First-principles data

MACE-MPA-0 (machine-learned potential) predicts that the (110) face of BaCuMnSe₃ in #63 (t_film = 11.4 Å) has a surface energy of 0.29 J/m². DFT-r2SCAN predicts that the (110) face of Sc₃PtNi₂ in #123 (t_film = 9.0 Å) has a surface energy of 1.34 J/m². DFT-r2SCAN gives the (110) surface of Ti5WCo4 in P4/mmm (6.4 Å film) a density of states within about 0.2 eV of the Fermi level of 0.854 states/eV per atom. rev-vdW-DF2 gives Ti₃Fe₂Ru₄Si₃ in #44 an energy of formation of -0.79 eV per atom. DFT-PBEsol gives Ag4Fe2Sn2Se7S in Pm (remark: not the ground state) a mean distance from Se to its 4 nearest neighbours of 2.551 Å and a mean distance from S to its 4 nearest neighbours of 2.428 Å. HSE12s predicts that FeSeS in #10 has a calculated band gap of 1.46 eV. SevenNet-l3i5 (machine-learned potential) predicts that LiNbRhIn in F-43m has a longitudinal speed of sound in a polycrystal of 4.633 km/s, a transverse speed of sound in a polycrystal of 0.963 km/s and an elastic Debye temperature of 129.1 K. DFT-HSE06 gives a neutral Au vacancy defect (Vac_Au) in Pd₂Au₃AgIn₃ in #189 (supercell size: 27 atoms) a density of states within about 0.4 eV of the Fermi level of 0.304 states/eV per atom. rVV10 predicts that a two-dimensional crystal of WMo₃Se₄Te₄ in #8 (1 monolayer) has a cleavage energy of 0.49 J/m². DFT-r2SCAN predicts that the (100) surface of PtZn3 in Pmmn (8.7 Å film) has a surface energy of 1.10 J/m². OFR2 gives Ru₂PtNiAl₄ in #123 a density of states within about 0.4 eV of the Fermi level of 0.330 states/eV per atom. HISS+SOC predicts that the (110) face of ScPdAuZn in #216 (t_film = 9.0 Å) (remark: doubtful: the k-mesh, or the interpolation on it, may be too coarse) has a density of states within about 0.2 eV of the Fermi level of 0.357 states/eV per atom. AK13 predicts that a neutral K interstitial (Kᵢ) in K₂SnTeO₆ in #146 (supercell size: 40 atoms) has a calculated widest gap near the Fermi level of 3.652 eV and a calculated gap between filled and empty levels of 0.000 eV. PET-MAD-S 1.6 (machine-learned potential) gives a substitutional Li dopant (Li_Ge) (site 1 of 2) in 4H-Ge (sublattice concentration 1/32) a substitution energy of 1.29 eV. OFR2 predicts that B3NPAs in Cm has a density of states within about 0.4 eV of the Fermi level of 0.071 states/eV per atom. DFT-PBEsol gives HgSe in #59 a volume of 31.5 Å³ per atom. Measurements on HgSe (F-43m) find a volume of 27.98 Å³/atom (diffraction). DFT-PBEsol gives the (010) face of Ni₃CuSn₃ in #8 (t_film = 8.1 Å) a surface energy of 1.23 J/m². DFT-HSE06 predicts that the (110) face of VNi₂Al in #123 (t_film = 5.6 Å) (remark: doubtful: the cells may be in different spin or electronic states, so their differences needn't come from the stated change) has a work function of 4.56 eV. DFT-r2SCAN predicts that the (010) face of SrCuCo₂F₈ in #65 (t_film = 7.2 Å) has an electron affinity of 5.60 eV. DFT-HSE06 gives the (100) surface of CrPtNi3 in C2/m (19.0 Å film) a calculated band gap of 0.00 eV. DFT-r2SCAN predicts that chalcopyrite CuGaSe2 in I-42d has a calculated widest gap near the Fermi level of 0.566 eV and a calculated gap between filled and empty levels of 0.566 eV. When it is measured, the band gap is 1.7 eV (experimental value quoted from Samanta). DFT-PBEsol gives a neutral U-on-Ni antisite defect (U_Ni) (site 2 of 2) in MgZn2-type UNi₂ (supercell size: 36 atoms) (remark: doubtful) a density of states within about 0.4 eV of the Fermi level of 1.849 states/eV per atom, a net spin moment of the cell of 11.61 μB and a largest spin moment on one atom of 1.099 μB. DFT-HSE06 predicts that a Ga substitutional on Si (Ga_Si) (site 4 of 4) in Nb₄IrPd₃Si₄ in #6 (sublattice concentration 1/8) has a substitution energy of 0.95 eV. HISS+SOC gives the (010) face of Mg₂Cd₃STe₄ in #8 (t_film = 9.0 Å) a calculated band gap of 2.83 eV.